First-principles data

Task: estimate the CHGNet 0.3.0 (machine-learned potential) result for GaNbO4 (gallium orthoniobate) [C2/m, #12].
Answer: average volume per atom 13.0 Å3/atom
Measurements on GaNbO4 (C2) find a volume of 12.59 Å³/atom (diffraction).

Task: estimate the r2SCAN+D3(BJ) result for CdI2-type anhydrous magnesium chloride.
Answer: average volume per atom 21.8 Å3/atom
Measurements on it find a volume of 22.68 Å³/atom (diffraction).